Simulation summary

tetragonal Al3In4N7 (I-4m2, tetragonal), Pb_In (site 1 of 2), 25% Pb by LC-ωPBE -> calculated widest gap near the Fermi level 0.952 eV, calculated gap between filled and empty levels 0.000 eV
stannite copper cadmium germanium selenide (I-42m, tetragonal), Hg_Cd, 1 in 5 by revM06 -> calculated widest gap near the Fermi level 2.611 eV, calculated gap between filled and empty levels 2.611 eV [experimental value: undoped Cu2CdGeSe4 (tetragonal stannite, I-42m): band gap = 1.2 eV (single crystal, 300 K, optical absorption)]